Simulation summary

According to AM05, Y4Nb2Ir8GaSi5 [#35] (far pair) has a density of states within about 0.4 eV of the Fermi energy of 0.569 states/eV per atom.
According to PBEsol, the (0001) facet of Ca4Pt3 [#166] (7.9 Å film) has a work function of 2.5 eV.
At the HSE06+BSE level, the (110) surface of KAuC2 [P4/mmm] (6.0 Å film) shows an exciton binding energy (lowest direct state) of 1.695 eV and a lowest bright exciton energy of 2.218 eV.
According to PBEsol, the (1 0 0) facet of NaLi2CrO4 [#121] (10.0 Å film) has a density of states within about 0.2 eV of the Fermi energy of 0.428 states/eV per atom, a spin polarization P close to the Fermi level of 99.99 % and a max. atomic spin moment m_s of 0.885 μB.
At the PET-MAD-S 1.6+D3(BJ) (machine-learned potential) level, Al6AsP5 [#146] shows a volume per atom of 21 Å³ per atom.
At the PBEsol level, the (1 0 0) facet of RhPt8Pd2 [#12] (13.6 Å film) shows a density of states within about 0.2 eV of the Fermi energy of 1.811 states/eV per atom.
At the OFR2 level, a neutral iron vacancy (next to 6 Fe and 2 Rh) in Fe7Rh [#229] (32-atom cell) shows a density of states within about 0.4 eV of the Fermi energy of 0.807 states/eV per atom, a spin polarization P close to the Fermi level of -21.40 %, a total magnetization of the cell of 75.1 μB and a max. atomic spin moment m_s of 2.805 μB.
At the r2SCAN level, ordered In0.6Al0.4P [#12] shows a lattice constant a of 12.52 Å, a b-axis lattice constant of 3.753 Å, a length of lattice vector c of 9.262 Å, a theoretical density of 4.865 g/cm^3, a mean NN distance of 2.594 Å and a β (conventional cell) of 119.8 °.
At the PBEsol level, strontium replacing calcium (next to 6 Au and 2 Pd) in Ca6PdAu5 [#12] (1 in 18) shows a substitution energy E_sub of 0.2 eV.
When ZrTiTe4 (P2/m) is measured, c = 6.55 Å (X-ray diffraction, on the paper's own axes). At the r2SCAN+D3(BJ) level, ZrTiTe4 [P2/m] shows a lattice constant a of 6.621 Å, a b-axis lattice constant of 3.885 Å and a length of lattice vector c of 6.740 Å.
At the SOGGA level, a neutral Rh-on-Ga antisite in YRh4Ga2Al [R-3m] (32-atom cell) shows a density of states within about 0.4 eV of the Fermi energy of 0.391 states/eV per atom.
At the PBEsol level, Pd4Ni4Pt [#139] shows a bulk modulus K of 217 GPa.
According to SevenNet-l3i5 (machine-learned potential), the (0 0 1) facet of yttrium(III) telluride [#70] (12.9 Å film) has a surface energy σ of 0.4 J/m².
At the HSE06 level, the (1 0 0) facet of Cd3Hg2S4Te [#44] (8.5 Å film) shows a surface energy σ of 0.3 J/m².
At the PBEsol level, a neutral In vacancy (4-fold site) in CuIn4MnSe8 [R3m] (28-atom cell) shows an average outward breathing displacement of the defect's nearest neighbours of -0.106 Å and a maximum host-atom displacement of 0.243 Å.
At the HISS level, Ag3AsSe4 [#31] shows a calculated HOMO-LUMO gap of 1.286 eV.
At the PET-OMat-S+D3(BJ) (machine-learned potential) level, Hf2S2SeTe [#6] shows a lowest Γ-point phonon frequency excluding acoustic modes (imaginary reported as negative) of 60.18 cm⁻¹.
According to HSE06, La2Pd3TiSn4 [C222] has a density of states within about 0.4 eV of the Fermi energy of 0.376 states/eV per atom.
At the LDA level, neutral aluminum on the copper site (next to 8 Al, 3 Cu and 3 Ni) in CoNi2Cu3Al6 [#65] (24-atom cell, from the pure elements) (remark: doubtful: it includes the strain energy of another functional's geometry) shows a formation energy of 1.0 eV.
At the HSE06 level, the (0 1 0) facet of manganese tetraboride [#58] (16.0 Å film) (remark: doubtful) shows a work function of 5.8 eV.
According to M11, In2AlPAs2 [#1] has a calculated largest E_g near the Fermi energy of 5.514 eV and a calculated HOMO-LUMO gap of 5.514 eV.
At the HSE06 level, La3NiSn [#194] (remark: doubtful: it includes the strain energy of another functional's geometry) shows an enthalpy of formation of -0.5 eV atom⁻¹.
When BaMoO4 (I41/a) is measured, the optical gap is 4.47 eV (scheelite, powder, ball-milled 30 min at 850 rpm, crystallite size 27 nm, UV-Vis absorption). According to DD-RSH-CAM, tetragonal barium molybdate has a calculated largest E_g near the Fermi energy of 7.335 eV and a calculated HOMO-LUMO gap of 7.335 eV.
At the rVV10 level, a neutral S vacancy (next to 2 Hf and 1 Pt) in HfPt4S4Se6 [C2/m] (30-atom cell, from the pure elements) shows a formation energy of 2.3 eV.